SnO₂ (#227), at 1.5 GPa by MACE-MPA-0 (machine-learned potential) → cell volume per atom 29.4 Å3/atom [lab value: SnO2 (P42/mnm) at ambient pressure: volume = 11.92 Å³/atom (diffraction)]
Sb (#194) by GGA-PBE → cell volume per atom 27.3 Å3/atom [lab value: volume = 25.11 Å³/atom (diffraction)]
alpha-SnO, +1.2% biaxial strain in the (001) plane by optB88-vdW → cell volume per atom 19.3 Å3/atom [lab value: unstrained SnO (P4/nmm): volume = 17.48 Å³/atom (diffraction)]
HfMoN2 (P-3m1), -3% biaxial strain in the (10-10) plane by MACE-MPA-0 (machine-learned potential) → cell volume per atom 11.0 Å3/atom